First-principles data

| Crystal | Symmetry | measured | Method | Volume [Å³/atom] |
|---|---|---|---|---|
| InTa<sub>2</sub>Te<sub>4</sub> | Imm2, no. 44 | - | r²SCAN+rVV10 | 29.4 |
| In<sub>2</sub>Pt<sub>2</sub>Sr | I4/mmm, no. 139 | - | DFT-r2SCAN | 23.1 |
| Y5Os4Si14 | P21/c | - | DFT-r2SCAN | 17.6 |
| Cs2Cr2USe6 | C2/m | - | r²SCAN+rVV10 | 29.5 |
| C<sub>12</sub>H<sub>9</sub>NO<sub>4</sub> | P-1, no. 2 | - | r²SCAN+rVV10 | 9.5 |
| BaNaO<sub>6</sub>WY | F-43m, no. 216 | - | DFT-r2SCAN | 14.3 |
| Co<sub>2</sub>Sc<sub>3</sub>Zn | P4/mmm, no. 123 | - | DFT-r2SCAN | 16.6 |
| EuAg2SiSe4 | I222 | - | r²SCAN+rVV10 | 24.1 |
| Cl<sub>9</sub>Cs<sub>3</sub>LiPu<sub>2</sub> | P-3m1, no. 164 | - | r²SCAN+rVV10 | 30.9 |
| Au<sub>6</sub>SnZn<sub>5</sub> | P2/m, no. 10 | - | DFT-r2SCAN | 16.7 |
| BiCaFO<sub>2</sub> | P2<sub>1</sub>/m, no. 11 | - | DFT-r2SCAN | 16.8 |
| Na2SO3 | P-3 | volume 13.10 Å³/atom (diffraction) | DFT-r2SCAN | 13.0 |
| KLiCuBr4 | P-1 | - | r²SCAN+rVV10 | 28.9 |
| HfO<sub>5</sub>SrV | C2/c, no. 15 | - | r²SCAN+U | 14.2 |
| Rb$_{2}$LiRuBr$_{6}$ | #12 | - | r²SCAN+rVV10 | 28.9 |
| P<sub>3</sub>SbSe<sub>9</sub> | Cc, no. 9 | - | r²SCAN+rVV10 | 29.9 |